Rh6TaTi (Fm-3m); AM05; DOS near EF (about ±0.4 eV): 0.719 states/eV per atom
Ag3RhSc4 (Im-3m); WC; DOS near EF (about ±0.4 eV): 0.817 states/eV per atom
ZrNb2B6 (R-3m); PBE; DOS near EF (about ±0.4 eV): 0.283 states/eV per atom; alloy formation enthalpy from the P6/mmm parent compounds ZrB2 and NbB2: 1.508 meV/atom
face-centered cubic Rh; LDA; DOS near EF (about ±0.4 eV): 1.353 states/eV per atom
Pt3Au (Pm-3m); PBE; DOS near EF (about ±0.4 eV): 1.103 states/eV per atom
B1 CTa; r2SCAN (remark: doubtful); DOS near EF (about ±0.4 eV): 0.288 states/eV per atom
AlB2-type B2Ti; r2SCAN; DOS near EF (about ±0.4 eV): 0.127 states/eV per atom
Co2RhAl3 (P-3m1); revTPSS (remark: doubtful); DOS near EF (about ±0.4 eV): 0.366 states/eV per atom
B2 RuAl (Pm-3m); PBE+SOC; DOS near EF (about ±0.4 eV): 0.729 states/eV per atom
Ag4Cd3Mg (Im-3m); PBE; DOS near EF (about ±0.4 eV): 0.262 states/eV per atom; alloy formation enthalpy from the Pm-3m parent compounds MgAg and CdAg: -3.677 meV/atom
W (Im-3m); PBEsol; DOS near EF (about ±0.4 eV): 0.498 states/eV per atom; polycrystalline shear modulus in the Voigt-Reuss-Hill approximation: 157.2 GPa; Young's modulus E in the Hill approximation: 406.3 GPa; c11: 548.4 GPa; c12: 214.9 GPa; c44: 151.1 GPa [expt.: shear modulus = 150 GPa (approximate), Young's modulus = 400 GPa (bulk), C11 = 523.3 GPa (single crystal, 300 K, adiabatic), C12 = 204.4 GPa (single crystal, 300 K), C44 = 151.5 GPa (single crystal)]
Ba3K (Fm-3m); LDA; DOS near EF (about ±0.4 eV): 1.554 states/eV per atom; alloy formation energy referenced to the Im-3m phases of potassium and barium: 125.2 meV/atom
Al (R-3m); PBEsol; DOS near EF (about ±0.4 eV): 0.250 states/eV per atom
YZr3B8 (P6/mmm); PBEsol; DOS near EF (about ±0.4 eV): 0.154 states/eV per atom; polycrystalline shear modulus in the Voigt-Reuss-Hill approximation: 224.8 GPa; Young's modulus E in the Hill approximation: 508.5 GPa; c11: 540.3 GPa; c12: 47.15 GPa; c13: 118.5 GPa
AlInLa6N2 (Fm-3m); rSCAN; DOS near EF (about ±0.4 eV): 0.491 states/eV per atom
rock-salt NSc; AM05; DOS near EF (about ±0.4 eV): 0.042 states/eV per atom
AlB2-type B2Nb (P6/mmm); PBEsol; DOS near EF (about ±0.4 eV): 0.338 states/eV per atom; polycrystalline shear modulus in the Voigt-Reuss-Hill approximation: 219.9 GPa; Young's modulus E in the Hill approximation: 531.4 GPa; c11: 622.1 GPa; c12: 120.3 GPa; c13: 196.3 GPa [expt.: Young's modulus = 637 GPa (ε, AlB2 type)]
Pd (Fm-3m); LDA (remark: doubtful); DOS near EF (about ±0.4 eV): 1.576 states/eV per atom
Nb6InSn (Pm-3); PBEsol; DOS near EF (about ±0.4 eV): 1.248 states/eV per atom; largest normal-mode wavenumber at the simulation cell's Brillouin-zone center: 203.5 cm⁻¹
YMg (R-3m); LDA; DOS near EF (about ±0.4 eV): 1.030 states/eV per atom
La3LuS4 (Pm-3m); r2SCAN+rVV10; DOS near EF (about ±0.4 eV): 0.503 states/eV per atom
CdO (Fm-3m); LDA (VWN) (remark: doubtful); DOS near EF (about ±0.4 eV): 0.048 states/eV per atom
BiNiSe (P213), at the lattice parameters of PtBiSe; AM05; DOS near EF (about ±0.4 eV): 0.601 states/eV per atom
Rb (Im-3m); PW91; DOS near EF (about ±0.4 eV): 0.759 states/eV per atom
La4PTe3 (Pm-3m); PBEsol; DOS near EF (about ±0.4 eV): 0.547 states/eV per atom; polycrystalline shear modulus in the Voigt-Reuss-Hill approximation: 31.64 GPa; Young's modulus E in the Hill approximation: 81.90 GPa; largest normal-mode wavenumber at the simulation cell's Brillouin-zone center: 177.9 cm⁻¹; VRH Poisson's ratio: 0.294; polycrystalline longitudinal sound velocity: 4.101 km s⁻¹
Ag3LiMg2 (P-3m1); LDA; DOS near EF (about ±0.4 eV): 0.291 states/eV per atom; polycrystalline shear modulus in the Voigt-Reuss-Hill approximation: 25.55 GPa; Young's modulus E in the Hill approximation: 68.75 GPa; largest normal-mode wavenumber at the simulation cell's Brillouin-zone center: 346.5 cm⁻¹; alloy formation enthalpy from the Pm-3m parent compounds MgAg and LiAg: -2.390 meV/atom; VRH Poisson's ratio: 0.345
HfN2Ti (P4/mmm); PBEsol; DOS near EF (about ±0.4 eV): 0.395 states/eV per atom; polycrystalline shear modulus in the Voigt-Reuss-Hill approximation: 182.4 GPa; Young's modulus E in the Hill approximation: 452.6 GPa; largest normal-mode wavenumber at the simulation cell's Brillouin-zone center: 579.1 cm⁻¹; alloy formation enthalpy from the Fm-3m parent compounds TiN and HfN: 31.05 meV/atom; VRH Poisson's ratio: 0.241
rock-salt CZr; RPBE; DOS near EF (about ±0.4 eV): 0.166 states/eV per atom; direction-averaged ωp: 3.133 eV; orientationally averaged ρλ figure of merit: 32.35 10⁻¹⁶ Ω m²
C4HfZr3 (Pm-3m); rev-vdW-DF2; DOS near EF (about ±0.4 eV): 0.151 states/eV per atom
Sb2Ti (I4/mcm); LDA; DOS near EF (about ±0.4 eV): 0.410 states/eV per atom
rock-salt CTi (Fm-3m); LDA; DOS near EF (about ±0.4 eV): 0.161 states/eV per atom
3C-Ag; optB88-vdW; DOS near EF (about ±0.4 eV): 0.298 states/eV per atom